DFT results

Calculations on Al6PAs4Sb (Pm) with r2SCAN meta-GGA yield a calculated maximum bandgap in the neighbourhood of the Fermi energy of 1.200 eV and a calculated highest occupied to lowest unoccupied eigenvalue gap of 1.200 eV. With HISS, we obtain for Ga2AlBP4 (P3m1) a calculated maximum bandgap in the neighbourhood of the Fermi energy of 1.878 eV and a calculated highest occupied to lowest unoccupied eigenvalue gap of 1.878 eV. Calculations on neutral S(i) in Cd3Zn3SSe5 (P1) (periodic cell with 24 atoms) with HSE06 hybrid DFT yield a calculated maximum bandgap in the neighbourhood of the Fermi energy of 1.589 eV and a calculated highest occupied to lowest unoccupied eigenvalue gap of 1.589 eV. Calculations on K2SrThSe4 (P2/m) with GGA-PBEsol yield a calculated maximum bandgap in the neighbourhood of the Fermi energy of 1.972 eV and a calculated highest occupied to lowest unoccupied eigenvalue gap of 1.972 eV. Calculations on tetragonal zircon BiVO4 with B1WC yield a calculated maximum bandgap in the neighbourhood of the Fermi energy of 3.847 eV and a calculated highest occupied to lowest unoccupied eigenvalue gap of 3.847 eV. With HSE06 hybrid DFT, we obtain for YGaAl2N4 (Pm) a calculated maximum bandgap in the neighbourhood of the Fermi energy of 3.383 eV and a calculated highest occupied to lowest unoccupied eigenvalue gap of 3.383 eV. With HSE06 hybrid DFT, we obtain for In(Sr) (10-fold site) in Sr3V2O8 (R-3m) (x_In = 8.33%) a calculated maximum bandgap in the neighbourhood of the Fermi energy of 2.038 eV, a calculated highest occupied to lowest unoccupied eigenvalue gap of 1.248 eV, a total spin magnetic moment of the cell of 1 μ_B and a maximum site-projected spin moment of 0.270 μ_B. Measurements on undoped Sr3V2O8 (R-3m) find an optical gap of 3.75 eV (powder, diffuse reflectance edge). Calculations on Ir(Ta) in M-YTaO4 (C2/c) (1 of 4 replaced) with HSE06 hybrid DFT yield a calculated maximum bandgap in the neighbourhood of the Fermi energy of 1.610 eV, a calculated highest occupied to lowest unoccupied eigenvalue gap of 1.610 eV, a total spin magnetic moment of the cell of 2 μ_B and a maximum site-projected spin moment of 0.944 μ_B. Experimentally, undoped YTaO4 (C2/c) has an optical gap of 5.0 eV (single crystal, absorption edge from Tauc plots of polarized transmittance). Calculations on Se(P) (site 2 of 5) in B6P5As (Cm) (1 of 10 replaced) with r2SCAN+rVV10 yield a calculated maximum bandgap in the neighbourhood of the Fermi energy of 1.107 eV and a calculated highest occupied to lowest unoccupied eigenvalue gap of 0.000 eV. Calculations on BaH2I2O7 (C2/c) with GW (G0W0 from r2SCAN) yield a calculated maximum bandgap in the neighbourhood of the Fermi energy of 5.724 eV and a calculated highest occupied to lowest unoccupied eigenvalue gap of 5.724 eV. Calculations on YInAlN3 (P21) with DFT-LDA yield a calculated maximum bandgap in the neighbourhood of the Fermi energy of 2.062 eV and a calculated highest occupied to lowest unoccupied eigenvalue gap of 2.062 eV. Calculations on SrMn2Sb2 (P-3m1) with HISS yield a calculated maximum bandgap in the neighbourhood of the Fermi energy of 1.142 eV, a calculated highest occupied to lowest unoccupied eigenvalue gap of 1.142 eV and a maximum site-projected spin moment of 4.608 μ_B. With r2SCAN meta-GGA, we obtain for In(Al) (site 2 of 4) in kyanite (Al2SiO5) (1 of 8 replaced) (remark: doubtful: the cell isn't fully relaxed) a calculated maximum bandgap in the neighbourhood of the Fermi energy of 5.756 eV and a calculated highest occupied to lowest unoccupied eigenvalue gap of 5.756 eV. Measurements on undoped Al2SiO5 (kyanite, P-1) find a band gap of 9.4 eV (300 K, normal-incidence specular reflectance). Calculations on neutral V(F) in LiSrCrF6 (P312) (periodic cell with 27 atoms) with RS-DDH yield a calculated maximum bandgap in the neighbourhood of the Fermi energy of 5.832 eV, a calculated highest occupied to lowest unoccupied eigenvalue gap of 5.832 eV, a total spin magnetic moment of the cell of 10 μ_B and a maximum site-projected spin moment of 3.629 μ_B. Calculations on Ba substituting for Sr in Sr2H3NO6 (P-62m) (1 in 4) with sX-LDA yield a calculated maximum bandgap in the neighbourhood of the Fermi energy of 4.573 eV and a calculated highest occupied to lowest unoccupied eigenvalue gap of 4.573 eV. With r2SCAN meta-GGA, we obtain for CaY2Se4 (Imma) a calculated maximum bandgap in the neighbourhood of the Fermi energy of 1.475 eV and a calculated highest occupied to lowest unoccupied eigenvalue gap of 1.475 eV. Calculations on ordered Ge0.75Si0.25C (P-6m2) with HSE06+D3(BJ) yield a calculated maximum bandgap in the neighbourhood of the Fermi energy of 2.278 eV and a calculated highest occupied to lowest unoccupied eigenvalue gap of 2.278 eV. Calculations on Br(I) (site 2 of 2) in GaI2 (C2) (1 of 16 replaced) with HSE06 hybrid DFT yield a calculated maximum bandgap in the neighbourhood of the Fermi energy of 3.477 eV and a calculated highest occupied to lowest unoccupied eigenvalue gap of 3.477 eV. With r2SCAN meta-GGA, we obtain for Ge(C) (site 3 of 3) in KHgC3N3S3 (P21/m) (1 of 12 replaced) a calculated maximum bandgap in the neighbourhood of the Fermi energy of 1.620 eV and a calculated highest occupied to lowest unoccupied eigenvalue gap of 1.620 eV. Calculations on Mg2CdZnO4 (Pm) with mTASK yield a calculated maximum bandgap in the neighbourhood of the Fermi energy of 2.813 eV and a calculated highest occupied to lowest unoccupied eigenvalue gap of 2.813 eV. Calculations on BaHBr2 (P2/m) with HSE06 hybrid DFT yield a calculated maximum bandgap in the neighbourhood of the Fermi energy of 5.859 eV and a calculated highest occupied to lowest unoccupied eigenvalue gap of 5.859 eV. With GGA-PBEsol, we obtain for B(Si) in beta-NaFeO2-type MgSiN2 (1 of 8 replaced) a calculated maximum bandgap in the neighbourhood of the Fermi energy of 3.821 eV and a calculated highest occupied to lowest unoccupied eigenvalue gap of 0.000 eV. Experiment gives undoped MgSiN2 (Pna21) a band gap of 5.6 eV (X-ray emission and absorption). With HISS, we obtain for Lu(La) in LaCN2F (Cmcm) (1 of 6 replaced) a calculated maximum bandgap in the neighbourhood of the Fermi energy of 4.553 eV and a calculated highest occupied to lowest unoccupied eigenvalue gap of 4.553 eV. Calculations on Bi substituting for Cu in Cu2CdSiS4 (Pmn21) (12.5% Bi) with HSE03 yield a calculated maximum bandgap in the neighbourhood of the Fermi energy of 1.285 eV and a calculated highest occupied to lowest unoccupied eigenvalue gap of 1.285 eV. Experimentally, undoped Cu2CdSiS4 (wurtz-stannite, Pmn21) has a band gap of 2.45 eV (300 K, indirect).